First-principles data

Task: estimate the SG4 result for cubic Zr3TiAg4In4 in #215.
Answer: formation energy -0.04 eV/atom

Q: What does LDA give for monoclinic ordered MgTe0.5S0.5 in #8?
A: The volume is 27.2 Å^3/atom.

Task: estimate the HISS result for rhombohedral Ga2Al5P4Sb3 in #160.
Answer: computed lowest direct bandgap 0.805 eV

Task: estimate the HSE06+D3(BJ) result for trigonal Pt3SeS3Te2 in #156 ((0001) in-plane biaxial strain of -2.4%) (remark: doubtful: it relaxed to a cell whose proportions differ from the given one's by over 8%).
Answer: computed band gap 0.00 eV

Task: estimate the GGA-PBEsol result for tetragonal AgAuCuSbSe4 in #82.
Answer: longitudinal sound speed in the polycrystalline material 3.439 km s⁻¹, shear sound speed (polycrystalline) 1.347 km s⁻¹ and θD from elastic constants 155.5 K

Q: What does r²SCAN give for tetragonal ordered HgSe0.25Te0.75 in #115?
A: The computed band gap is 0.00 eV.

Q: What does HSE06 give for rhombohedral Mg2Hg3STe4 in #160?
A: The computed lowest direct bandgap is 0.338 eV.

Task: estimate the r²SCAN+D3(BJ)-ATM+SOC result for monoclinic ScAlCl6 in #5.
Answer: volume 24.3 Å^3/atom

Task: estimate the HSE06 result for Cd2Si2P3As in C2.
Answer: computed band gap 1.91 eV

Q: What does r²SCAN give for trigonal BaSrAg2P2 in #164 ((0001) in-plane biaxial strain of -2.4%)?
A: The elastic strain energy is 14.38 meV per atom and the ⟨σ∥⟩ (tension positive) is -4.056 GPa.

Q: What does r²SCAN+D3(BJ) give for rhombohedral Ga3In2S2 in #166?
A: The formation energy is -0.09 eV/atom.

Task: estimate the r²SCAN+rVV10 result for Sc2In2C in R-3m.
Answer: volume 20.0 Å^3/atom

Q: What does PET-MAD-S 1.6 (machine-learned potential) give for Zn2Cd4SeTe5 in P3m1?
A: The Hill shear modulus is 15.34 GPa, the E_Hill is 40.98 GPa, the elastic stiffness constant C11 is 66.03 GPa, the elastic stiffness constant C12 is 29.23 GPa, the elastic stiffness constant C13 is 27.15 GPa and the elastic stiffness constant C33 is 76.43 GPa.

Q: What does HSE06 give for hexagonal CsScS2 in #194 (under an applied pressure of 6 GPa)?
A: The computed lowest direct bandgap is 3.546 eV.

Q: What does HSE06 give for monoclinic HfTaGe4 in #12 (remark: without LO-TO splitting)?
A: The highest optical phonon frequency at Γ is 199 1/cm.

Q: What does HSE06 give for AcBr2I in Cmcm (+3% uniaxial strain along [010])?
A: The computed band gap is 3.78 eV.

Task: estimate the HSE06 result for rhombohedral YZr3Al8 in #160.
Answer: computed band gap 0.00 eV

Q: What does GGA-PBEsol give for orthorhombic Pt2Pd2Hg in #71?
A: The volume is 15.7 Å^3/atom.

Task: estimate the r²SCAN result for rhombohedral LuIn3C6N12 in #146.
Answer: density ρ 3.990 g/cm^3, mean distance to the closest neighbouring atom 1.405 angstrom, cell length a 6.139 angstrom, c lattice constant 29.06 angstrom, mean Lu–neighbor distance (6 nearest neighbors) 2.289 angstrom and mean In–neighbor distance (6 nearest neighbors) 2.246 angstrom

Q: What does optB88-vdW give for hexagonal MoAl in #194?
A: The computed band gap is 0.00 eV.

As measured, Ba2ScNbO6 (Fm-3m) at ambient pressure has a = 8.234 Å (X-ray powder diffraction).
Q: What does r²SCAN give for double perovskite Ba2ScNbO6 in #225 (under an applied pressure of 16 GPa)?
A: The cell length a is 8.020 angstrom, the density ρ is 6.547 g/cm^3, the mean distance to the closest neighbouring atom is 2.144 angstrom, the min. Sc–1NN distance is 2.051 angstrom, the d_max from Sc to its first coordination shell is 2.051 angstrom and the ΔV/V0 is -7.945 %.

Q: What does HSE06 give for orthorhombic Ti5W3 in #65 (remark: doubtful: it includes the strain energy of another functional's geometry)?
A: The formation energy is 0.11 eV/atom.

Q: What does PET-OMAD-S (machine-learned potential) give for tetragonal hafnium germanate (HfGeO4) in #113?
A: The elastic stiffness constant C44 is 114.1 GPa, the Poisson's ratio (Voigt–Reuss–Hill average) is 0.281, the longitudinal sound speed in the polycrystalline material is 6.733 km s⁻¹, the shear sound speed (polycrystalline) is 3.715 km s⁻¹ and the θD from elastic constants is 556.3 K.

Task: estimate the MACE-MPA-0 (machine-learned potential) result for hexagonal InPd in #194.
Answer: volume 21.2 Å^3/atom